First-principles data

Formula; Space group; System; experiment; Method; Remark; Result
rhombohedral germanium selenide; R3m; -; -; r²SCAN+rVV10; -; net magnetic moment μ 0.00 Bohr magnetons per atom
K2CrO4; Pnma; -; volume = 16.84 Å³/atom (diffraction); DFT-r2SCAN; -; average volume per atom 16.5 A^3/atom
LuBi(BO3)2; R-3; -; -; DFT-r2SCAN; -; E_form -2.65 eV per atom
PaGeS; P4/nmm; -; -; DFT-r2SCAN; the magnetic order is undecided; "largest local moment 0.47 Bohr magnetons; magnetization 0.00 T; Fermi-level spin polarization magnitude 0.0 %; min(E_non-FM) − E_FM -3 meV per magnetic atom"
KBaBi₂O₆; Fm-3m; -; -; DFT-r2SCAN; -; "lowest principal plasma energy 3.98 eV; α_sol (flat surface) 55 %; LSPR quality factor −ε′/ε″ (λ = 633 nm) 0.00; power reflection coefficient at 633 nm 5 %; visible light transmittance of a film 10 nm thick 84 %; reflectivity difference ΔR between polarisations at λ = 633 nm 0 points"
Li₂₄(PO₃)(PO₄)₇; Cm; gap: G0W0; -; G₀W₀@r²SCAN; may be a smaller cell's indirect gap; computed lowest direct QP bandgap (G0W0, before subtracting the exciton binding energy) 8.11 eV
Ba₂CaGa; Cmcm; -; -; DFT-r2SCAN; -; "theoretical density 3.45 g/cm3; atomisation energy per atom 2.48 eV per atom"
BiMg3Br3; Pm-3m; -; -; r²SCAN+rVV10; -; "hole effective mass in the heaviest direction 0.62 mₑ; energy separation between the highest and second-highest valence bands at the VBM k-point 0.00 eV; smallest splitting between the lowest and next conduction bands near the conduction band minimum 0.00 eV; minimum splitting between the top two valence bands near the VBM 0.00 eV; highest conduction- or valence-band effective mass m* in any direction 0.62 mₑ; larger of the electron and hole density-of-states effective masses 1.49 mₑ"